Computed values

At the EAM (force field) level, L10 CoPt (P4/mmm) shows a volume per atom of 12.9 Å³ per atom. As measured, it has a volume of 13.34 Å³/atom (diffraction).
At the DFT-HSE06 level, Sc3TiPt2 (P4/mmm) shows a volume per atom of 18.6 Å³ per atom.
At the DFT-HSE06 level, Nb6TeS (Pm-3) (1 + 1 superlattice) shows a volume per atom of 17.0 Å³ per atom.
At the EAM (force field) level, Ta6AgAu (P4/mmm) (m/n superlattice, m = 2, n = 2) shows a volume per atom of 18.3 Å³ per atom.
At the DFT-r2SCAN level, CoPdGe2 (Pmc2_1) (m/n superlattice, m = 1, n = 1) shows a volume per atom of 14.4 Å³ per atom.
According to DFT-HSE06, RhSbS (P2_13) has a volume per atom of 18.2 Å³ per atom.
At the DFT-PBEsol level, MgFePd2 (Pmmm) (remark: not the ground state) shows a volume per atom of 14.4 Å³ per atom.
At the PET-OMat-S (machine-learned potential) level, Co2Al2SiGe (P4/nmm) (m/n superlattice, m = 2, n = 2) shows a volume per atom of 13.8 Å³ per atom.
At the CHGNet 0.3.0 (machine-learned potential) level, zircon scandium vanadate shows a volume per atom of 12.2 Å³ per atom. In the lab, it shows a volume of 11.79 Å³/atom (296 K, diffraction).
At the DFT-r2SCAN level, InAl2NAsP (Pc) (m/n superlattice, m = 2, n = 2) shows a volume per atom of 19.4 Å³ per atom.
At the N12 level, CuInSeS (P-4) (m/n superlattice, m = 2, n = 2) shows a volume per atom of 22.5 Å³ per atom.
According to DFT-PBEsol, InBiSe2 (R-3m) has a volume per atom of 27.3 Å³ per atom.
According to DFT-PBEsol, ordered MnAl0.5Ga0.5 (P4/mmm) has a volume per atom of 12.7 Å³ per atom.
At the DFT-HSE06 level, Ba2ZrPbO6 (C2/m) shows a volume per atom of 15.1 Å³ per atom.
At the DFT-HSE06 level, LaNiSiN (P4/nmm) shows a volume per atom of 15.1 Å³ per atom.
At the DFT-HSE06 level, Ta2W (P4/mmm) shows a volume per atom of 17.2 Å³ per atom.
According to DFT-PBEsol, ordered TaAs0.5P0.5 (Pmm2) (m/n superlattice, m = 4, n = 4) has a volume per atom of 16.3 Å³ per atom.
According to DFT-PBEsol, SrSb2 (P2_1/m) has a volume per atom of 30.4 Å³ per atom.
According to DFT-r2SCAN, BaSrCu2Ge4 (C2/m) (2 + 2 superlattice) has a volume per atom of 21.7 Å³ per atom.
According to DFT (LDA), AgAu (Pmma) (m/n superlattice, m = 1, n = 1) has a volume per atom of 16.5 Å³ per atom.
According to MACE-MPA-0 (machine-learned potential), Fe6Sc2N (P4/mmm) has a volume per atom of 12.1 Å³ per atom.
At the DFT-PBEsol level, Cu2PdAuSn2 (P4/nmm) (m/n superlattice, m = 2, n = 2) shows a volume per atom of 17.0 Å³ per atom.
According to MACE-MPA-0 (machine-learned potential), CrFeCoRu (I-4m2) (m/n superlattice, m = 1, n = 1) has a volume per atom of 11.8 Å³ per atom.
According to DFT-r2SCAN, ScTiAu2 (Pmm2) (m/n superlattice, m = 1, n = 1) (remark: doubtful) has a volume per atom of 18.3 Å³ per atom.
According to r2SCAN+D3(BJ), NbSeS (P3m1) (m/n superlattice, m = 2, n = 2) has a volume per atom of 20.7 Å³ per atom.
According to DFT-HSE06, K2TaNbO6 (R3m) (m/n superlattice, m = 1, n = 1) has a volume per atom of 12.8 Å³ per atom.
At the PET-OMAD-S (machine-learned potential) level, HfGaSn2 (I4/mmm) shows a volume per atom of 20.7 Å³ per atom.
According to DFT-r2SCAN, Pt6AgAu (P4/mmm) (1 + 1 superlattice) has a volume per atom of 15.7 Å³ per atom.
At the PET-OMat-S (machine-learned potential) level, FeNiGe2 (P6/mmm) (m/n superlattice, m = 1, n = 1) shows a volume per atom of 14.4 Å³ per atom.
According to DFT-r2SCAN, Sr4AgAuO4F2 (C2/m) has a volume per atom of 19.2 Å³ per atom.
At the PET-OMat-S (machine-learned potential) level, Ba2Cu3 (R-3m) shows a volume per atom of 29.1 Å³ per atom.
At the DFT-PBEsol level, CuAgAlFeS4 (P2) (m/n superlattice, m = 2, n = 2) (remark: not the ground state) shows a volume per atom of 19.1 Å³ per atom.